formula & space group & measured & theory & remark & ω_max(Γ) [cm^-1] \\
\hline
Hf3Zr2S6Se4 & P3m1, trigonal & - & HSE06+D3(BJ) & without LO-TO splitting & 362 \\
Zn5S3SeTe & R3m, rhombohedral & - & r2SCAN meta-GGA & without LO-TO splitting & 331 \\
WSi3C4 & Amm2, orthorhombic & - & MACE-MPA-0 (machine-learned potential) & without LO-TO splitting & 711 \\
tetragonal zircon BiVO4 & - & highest zone-centre phonon 858 cm⁻¹ (Raman) & HSE06 hybrid DFT & without LO-TO splitting & 904 \\